delafossite copper indium oxide (space group No. 166), +1.2% shear strain between [11-20] and [1-100]
functional: DFT-PBEsol
softest optical mode frequency at q = 0 (negative if unstable): 125.2 1/cm

Fe2RhAu (space group No. 12)
functional: PET-OMat-S (machine-learned potential)
mean atomic volume: 14.1 Å³ per atom

AuAg2 (space group No. 12)
functional: DFT-r2SCAN
mean atomic volume: 17.4 Å³ per atom

HfFeNiSi2 (space group No. 119)
functional: DFT (LDA)
remark: doubtful: it includes the strain energy of another functional's geometry
ΔHf: -0.77 eV atom⁻¹

RbNaMg2P2 (space group No. 99)
functional: DFT-r2SCAN
cell length a: 4.375 angstrom
unit cell dimension c: 7.897 angstrom
density: 2.406 g/cm³
average nearest-neighbour interatomic distance: 2.843 angstrom

Be4SiC3N8 (space group No. 5)
functional: DFT-r2SCAN
conduction-band effective mass: 1.22 mₑ

Co3Ni2 (space group No. 12)
functional: DFT-PBEsol
softest optical mode frequency at q = 0 (negative if unstable): 202.8 1/cm

MgCd2HgSe4 (space group No. 121), -1.2% biaxial strain in the (001) plane
functional: DFT-r2SCAN
E_strain: 1.099 meV/atom
avg. in-plane stress (+ = tension): -0.525 GPa

PbCd2Se3 (space group Imm2)
functional: DFT-r2SCAN
remark: doubtful
hole conductivity effective mass (directional harmonic mean): 0.599 mₑ

Y4BiAsO4 (space group Cmmm)
functional: TM
ΔHf: -2.78 eV atom⁻¹

rhombohedral BiAlO3 (space group R3c)
functional: DFT-HSE06
theoretical min. direct gap: 4.158 eV

Na2ScSbSe4 (space group No. 10)
functional: DFT-PBEsol
softest optical mode frequency at q = 0 (negative if unstable): 63.72 1/cm

ordered PbSe0.8Te0.2 (space group No. 139)
functional: DFT (LDA)
mean atomic volume: 28.1 Å³ per atom

dinickel phosphide (space group No. 225)
functional: DFT (LDA)
softest optical mode frequency at q = 0 (negative if unstable): 246.2 1/cm

Ga2AlPSb2 (space group No. 156)
functional: DFT-r2SCAN
softest optical mode frequency at q = 0 (negative if unstable): 47.48 1/cm

ordered MgSb1.5As0.5 (space group No. 5)
functional: DFT-PBEsol
longitudinal sound velocity vl (polycrystalline): 3.257 km s⁻¹
polycrystalline shear wave velocity: 1.688 km s⁻¹
Debye temperature ΘD from the average sound velocity: 184.7 K

SnGe2Si5 (space group R3m)
functional: HSEsol
theoretical band-gap energy: 0.54 eV

tetragonal yttrium dicarbide (space group No. 139)
functional: DFT-r2SCAN
cell length a: 3.676 angstrom
unit cell dimension c: 6.184 angstrom
density: 4.487 g/cm³
average nearest-neighbour interatomic distance: 1.677 angstrom
min. Y–1NN distance: 2.445 angstrom
distance from Y to its farthest first-shell neighbor: 2.679 angstrom
experiment: a = 3.664, c = 6.169 Å (diffraction), density = 4.53 g/cm³ (tetragonal)

Zr3TaC2N2 (space group No. 166), -3% biaxial strain in the (0001) plane
functional: DFT-PBEsol
remark: without LO-TO splitting
maximum zone-center phonon frequency (no LO-TO splitting): 675 1/cm

LaInCN2O2 (space group P3m1)
functional: vdW-DF3-opt1
remark: doubtful
hole conductivity effective mass (directional harmonic mean): 1.764 mₑ

B3N2P (space group Imm2), +2.4% biaxial strain in the (100) plane
functional: GFN1-xTB (tight binding)
mean atomic volume: 8.1 Å³ per atom

WCuAl4 (space group No. 123)
functional: DFT-r2SCAN
bulk resistivity at room temperature: 22.1 μΩ-cm

Ga3AlP3Sb (space group No. 38), on the lattice of Ga3AlAs3Sb
functional: DFT-PBEsol
softest optical mode frequency at q = 0 (negative if unstable): 56.70 1/cm

MgHg2Zn2Te5 (space group No. 160)
functional: DFT-r2SCAN
remark: without LO-TO splitting
maximum zone-center phonon frequency (no LO-TO splitting): 273 1/cm